Task: estimate the r²SCAN result for C15 TiCo2 in Fd-3m (+5.4% shear strain between [001] and [110]).
Answer: electronic density of states near the Fermi level (within about 0.2 eV) 1.342 states/eV per atom, strain energy 14.46 meV atom⁻¹ and tangential stress 7.188 GPa

Q: What does DFT-LDA give for LaScInN3 in #44 (remark: doubtful: it includes the strain energy of another functional's geometry)?
A: The formation energy per atom is -1.16 eV atom⁻¹.

Task: estimate the HSE result for In4C2SSe in #82.
Answer: electron effective mass m* 0.10 m_e

Q: What does r²SCAN give for Mo6Mn4CoPd in #139 (remark: doubtful: a missing or small moment may come from starting with too little spin, or none; without LO-TO splitting)?
A: The maximum zone-center phonon frequency (no LO-TO splitting) is 348 cm^-1.

Task: estimate the r²SCAN result for Hf2Zr2As in #164.
Answer: crystallographic density Dx 9.169 g/cm^3, average nearest-neighbour interatomic distance 2.845 angstrom, cell parameter a 3.424 angstrom, c lattice constant 10.96 angstrom and average distance from the As site to its 6 nearest neighbors 2.663 angstrom

Task: estimate the HSE03 result for ordered Sc0.75Ga0.25N in #65.
Answer: computed bandgap 1.36 eV

Task: estimate the r²SCAN result for Pt2Fe5Pd in I4/mmm.
Answer: electronic density of states near the Fermi level (within about 0.4 eV) 0.744 states/eV per atom, spin polarization near EF -66.88 %, largest normal-mode wavenumber at the simulation cell's Brillouin-zone center 264.3 cm^-1, largest local spin magnetic moment μ_spin 3.192 μB and PtPd3–PtFe3 mixing energy (Pm-3m endmembers as reference) -48.99 meV atom⁻¹

Q: What does HSE give for BaMoO4 in #63 (on the lattice of SrMoO4)?
A: The computed bandgap is 5.33 eV.
Experimentally, unstrained BaMoO4 (scheelite, I41/a) has an optical gap of 4.47 eV (powder, ball-milled 30 min at 850 rpm, crystallite size 27 nm, UV-Vis absorption).

Q: What does r²SCAN give for zinc-blende AlP in F-43m (-1.5% biaxial strain in the (111) plane)?
A: The ε(0) is 9.4.
When unstrained AlP (F-43m) is measured, the static permittivity is 9.8 (compilation).

Task: estimate the GGA-PBEsol result for CaAgBi in F-43m.
Answer: bulk modulus B0 51 GPa

Q: What does r²SCAN give for Cs2ScCl5 in #123 (remark: doubtful)?
A: The direction-averaged hole mass mh (harmonic mean) is 1.895 m_e.

Task: estimate the PBEsol+DMFT result for Rh3PtAl4 in #47 (at 3 GPa).
Answer: computed bandgap 0.00 eV

Q: What does PET-OMat-S (machine-learned potential) give for AgNi2Au2Sn in Imm2?
A: The largest normal-mode wavenumber at the simulation cell's Brillouin-zone center is 266.6 cm^-1.

Q: What does GGA-PBEsol give for ZrAg5 in P-62m?
A: The formation energy per atom is -0.03 eV atom⁻¹.

Task: estimate the GGA-PBEsol result for Zr3Hf2NbN6 in #156 (remark: without LO-TO splitting).
Answer: maximum zone-center phonon frequency (no LO-TO splitting) 540 cm^-1

Task: estimate the DFT-LDA result for Mg3AuGa3Ge2 in #189.
Answer: computed bandgap 0.00 eV

Task: estimate the r²SCAN+D3(BJ) result for delta-Sb2Te (+1.5% biaxial strain in the (10-10) plane, other dimensions held) (remark: without LO-TO splitting).
Answer: maximum zone-center phonon frequency (no LO-TO splitting) 174 cm^-1
As measured, Sb2Te (P-3m1) has a highest zone-centre phonon of 162 cm⁻¹ (film, Raman at room temperature).

Q: What does HSE give for LaNi4Al in #65?
A: The mean atomic volume is 14.6 Å3/atom.

Q: What does PET-OMat-S (machine-learned potential) give for SiTe2 in #122 (-0.8% uniaxial strain along [001])?
A: The mean atomic volume is 35.8 Å3/atom.

Q: What does HSE give for PdPtCl6 in #148?
A: The electronic density of states near the Fermi level (within about 0.2 eV) is 0.652 states/eV per atom.

Q: What does GGA-PBEsol give for NbCu3 in #129 (remark: without LO-TO splitting)?
A: The maximum zone-center phonon frequency (no LO-TO splitting) is 255 cm^-1.

Task: estimate the r²SCAN result for Mo3Ge2Sn in #156.
Answer: electronic density of states near the Fermi level (within about 0.4 eV) 0.545 states/eV per atom, spin polarization near EF -2.69 % and largest local spin magnetic moment μ_spin 2.699 μB

Q: What does rVV10 give for InSbS3 in #36?
A: The direction-averaged hole mass mh (harmonic mean) is 0.620 m_e.

Q: What does r²SCAN+D3(BJ)+SOC give for W4Mo3 in R-3m?
A: The electronic density of states near the Fermi level (within about 0.2 eV) is 0.451 states/eV per atom.